{"compound": "CaZrO₃", "space_group": "R-3c, rhombohedral", "method": "PBEsol", "E_form [eV per atom]": -3.39, "lab value": "CaZrO3 (Pnma): formation enthalpy -1767 kJ/mol, or -3.662 eV/atom (298 K, Kubaschewski's thermochemical tables)"}
{"compound": "Cd₂HgZnS₄", "space_group": "Pm, monoclinic", "system": "-3% biaxial strain parallel to (001)", "method": "LDA", "volume [Å3/atom]": 22.4}
{"compound": "NiAs-type IrSn", "space_group": "P6₃/mmc, hexagonal", "system": "-0.75% biaxial strain parallel to (11-20)", "method": "PBEsol", "volume [Å3/atom]": 19.0, "lab value": "unstrained IrSn (P63/mmc): volume 19.05 Å³/atom (diffraction)"}
{"compound": "PtNi₄", "space_group": "Immm, orthorhombic", "method": "MACE-MPA-0 (machine-learned potential)", "modulus of rigidity (Hill average) [GPa]": 89.74, "Hill-averaged Young's modulus [GPa]": 236.4, "ν_H": 0.317, "isotropic aggregate V_P [km s⁻¹]": 5.309, "transverse sound velocity v_t of the polycrystalline aggregate [km s⁻¹]": 2.747, "Debye characteristic temperature from elastic data [K]": 399.8}
{"compound": "LiRhSe2", "space_group": "P-3m1", "system": "at 16 GPa", "method": "PBE0", "theoretical E_g [eV]": 1.36}
{"compound": "Ti₂Ni₄ZnAl", "space_group": "P-3m1, trigonal", "method": "WC", "density of states within about 0.2 eV of the Fermi energy [states/eV per atom]": 0.804}
{"compound": "Ta₂NiAs", "space_group": "P2₁/m, monoclinic", "system": "-1% biaxial strain parallel to (100)", "method": "r2SCAN", "distance from Ta to its farthest first-shell neighbor [angstrom]": 3.070, "out-of-plane strain normal to (100) [%]": 1.136}
{"compound": "Sc₂RuPt", "space_group": "Fm-3m, cubic", "method": "vdW-DF-C09", "volume [Å3/atom]": 16.4}
{"compound": "NdNiAl₂", "space_group": "Cmcm, orthorhombic", "method": "PBEsol", "remark": "doubtful: the run may have ended in a false, metastable or unconverged electronic or spin state", "density of states within about 0.2 eV of the Fermi energy [states/eV per atom]": 2.152, "DOS spin polarization near E_F [%]": 72.46, "max. atomic spin moment m_s [μB]": 3.116}
{"compound": "CoGa₂SSe₃", "space_group": "P1, triclinic", "method": "TASK", "remark": "not the ground state", "max. atomic spin moment m_s [μB]": 2.476}
{"compound": "TiWS₂Se₂", "space_group": "P-3m1, trigonal", "method": "rVV10", "incompressibility [GPa]": 48}
{"compound": "YNi4SnAl2", "space_group": "R-3m", "system": "on the lattice of YNi4GaAl2", "method": "PBEsol", "second-order elastic constant C33 [GPa]": 146.4, "second-order elastic constant C44 [GPa]": 60.12, "ν_H": 0.340, "isotropic aggregate V_P [km s⁻¹]": 5.497, "transverse sound velocity v_t of the polycrystalline aggregate [km s⁻¹]": 2.706, "Debye characteristic temperature from elastic data [K]": 374.3}
{"compound": "Rh₄Sb₄SeS₃", "space_group": "R3, rhombohedral", "method": "LDA", "theoretical direct gap E_g,dir [eV]": 1.126}
{"compound": "LaPdSi₂", "space_group": "Cmcm, orthorhombic", "method": "HISS+SOC", "remark": "doubtful: the k-mesh, or the interpolation on it, may be too coarse", "density of states within about 0.2 eV of the Fermi energy [states/eV per atom]": 0.320}
{"compound": "Ba₂IrCuAl₄", "space_group": "Amm2, orthorhombic", "system": "+2.4% biaxial strain parallel to (100)", "method": "PET-OMat-S (machine-learned potential)", "volume [Å3/atom]": 24.8}
{"compound": "Na₂Te₅", "space_group": "C2/m, monoclinic", "method": "HSE12s", "theoretical direct gap E_g,dir [eV]": 0.631}
{"compound": "C₄H₁₂Ag₂N₄O₈Pt", "space_group": "P2₁/c, monoclinic", "system": "at p = 0.5 GPa", "method": "rVV10", "remark": "doubtful", "direction-averaged hole mass m_h (harmonic mean) [m_e]": 0.930}
{"compound": "Ge2SSe3", "space_group": "Pm", "method": "HSE06", "theoretical E_g [eV]": 0.45}
{"compound": "ZrTeS4", "space_group": "P2/m", "method": "r2SCAN+rVV10", "remark": "doubtful: it includes the strain energy of another functional's geometry", "E_form [eV per atom]": -0.92}
{"compound": "Ba₂MgMoO₆", "space_group": "Fm-3m, cubic", "method": "PBEsol", "theoretical E_g [eV]": 2.10, "lab value": "band gap 2.7 eV (powder, diffuse reflectance)"}
{"compound": "Si4GeSn3", "space_group": "P3m1", "system": "+1.6% biaxial strain in the (0001) plane, other dimensions held", "method": "PBEsol", "density of states within about 0.2 eV of the Fermi energy [states/eV per atom]": 0.037, "strain energy [meV/atom]": 6.152, "direction-averaged in-plane stress σ_ip (positive for tension) [GPa]": 2.406}
{"compound": "C₂H₈ClNOPb", "space_group": "P-1, triclinic", "method": "evGW0@PBEsol", "theoretical direct gap E_g,dir [eV]": 4.785}
{"compound": "Ca₄HgPb₂", "space_group": "R-3m, rhombohedral", "method": "r2SCAN", "E_form [eV per atom]": -0.70}
{"compound": "CoPd₃", "space_group": "R-3m, rhombohedral", "system": "at p = 10 GPa", "method": "PBEsol", "volume [Å3/atom]": 13.1}
{"compound": "Na₂Bi₂O₂SSe", "space_group": "P4mm, tetragonal", "method": "rev-vdW-DF2", "direction-averaged hole mass m_h (harmonic mean) [m_e]": 0.752}
{"compound": "hexagonal Gd2O2S", "space_group": "P-3m1", "system": "+0.75% biaxial strain in the (11-20) plane", "method": "r2SCAN", "net magnetic moment μ [μB/atom]": 2.80}
{"compound": "NiCo₄Ge₂", "space_group": "R-3m, rhombohedral", "system": "+0.75% biaxial strain parallel to (0001)", "method": "r2SCAN", "net magnetic moment μ [μB/atom]": 0.39}
{"compound": "HgZn₃S₄", "space_group": "P3m1, trigonal", "system": "-1% biaxial strain parallel to (0001)", "method": "CHGNet 0.3.0 (machine-learned potential)", "volume [Å3/atom]": 21.6}
{"compound": "CaV₃O₈", "space_group": "P2₁/m, monoclinic", "method": "r2SCAN", "density ρ [g/cm3]": 3.571, "mean NN distance [angstrom]": 1.740, "lattice parameter a [angstrom]": 7.407, "unit cell dimension b [angstrom]": 5.556, "unit-cell edge length c [angstrom]": 7.867, "angle β between the conventional lattice vectors a and c [deg]": 112.8}
{"compound": "Li₂BaSnSTeSe₂", "space_group": "Cm, monoclinic", "method": "MACE-MPA-0 (machine-learned potential)", "lowest ω_opt(Γ) (< 0 if imaginary) [1/cm]": 51.75}
{"compound": "Ga₂Si₂S₅O", "space_group": "Cm, monoclinic", "method": "r2SCAN+D3(BJ)-ATM", "E_form [eV per atom]": -0.90}
{"compound": "Rb₂InBiCl₆", "space_group": "Fm-3m, cubic", "method": "evGW0@r2SCAN", "E_onset (α = 10 μm⁻¹) [eV]": 2.797, "reflectance (589 nm) [%]": 13.30, "refractive index n (λ = 589 nm)": 2.148, "k at 589 nm": 0.000, "refractive index n (λ = 193 nm)": 1.704, "k at 193 nm": 0.526}